formula; symmetry; case; method; remark; atomic volume [A^3/atom]; experiment
LaIn2; P63/mmc; -; PET-MAD-S 1.6 (machine-learned potential); doubtful: it relaxed to a cell whose proportions differ from the given one's by over 8%; 27.8; -
rock-salt CaS; Fm-3m; -1.6% biaxial strain in the (111) plane; LDA; -; 21.1; unstrained CaS (Fm-3m): volume 23.03 Å³/atom (diffraction)
Ag3Sb; Pmm2; -; LDA; -; 18.5; volume 18.93 Å³/atom (diffraction)
zinc-blende GaSb; F-43m; -1% [001] uniaxial strain; PBE; -; 29.9; -
AgCu3I4; P-43m; -; MS2; -; 28.7; -
antifluorite Mg2Pb; -; -; PBEsol; -; 26.5; volume 26.38 Å³/atom (293 K, diffraction)
half-Heusler PtSnTi; F-43m; -; LDA; -; 18.9; volume 19.48 Å³/atom (diffraction)
fluorite CaF2; -; +1.5% [001] uniaxial strain; r2SCAN; -; 13.4; unstrained CaF2 (Fm-3m): volume 13.58 Å³/atom (diffraction)
rock-salt CNb; Fm-3m; under 3 GPa pressure; r2SCAN; -; 11.1; CNb (Fm-3m) at ambient pressure: volume 11.16 Å³/atom (diffraction)
hexagonal diamond Si; P6_3/mmc; ε_biax = -1.5% in the (10-10) plane; r2SCAN; -; 19.7; unstrained Si (Fd-3m): volume 20.02 Å³/atom (298 K, diffraction)
GaN3ScY; P3m1; ε_biax = -0.75% in the (0001) plane; PBEsol; -; 11.5; -
ClLaO; P4/nmm; -; PBEsol; -; 18.9; volume 19.46 Å³/atom (diffraction)
S2TlY; R-3m; -; PET-OMAD-S (machine-learned potential); -; 25.0; -
ordered In0.5Al0.5N; R3m; ε_biax = +1.6% in the (0001) plane; PBEsol; -; 13.2; -
N2SiZn; R-3m; ε_biax = +0.8% in the (0001) plane; PBEsol; -; 8.6; -
AlBaGeH; P3m1; -; PBE; -; 21.7; volume 21.32 Å³/atom (300 K, diffraction)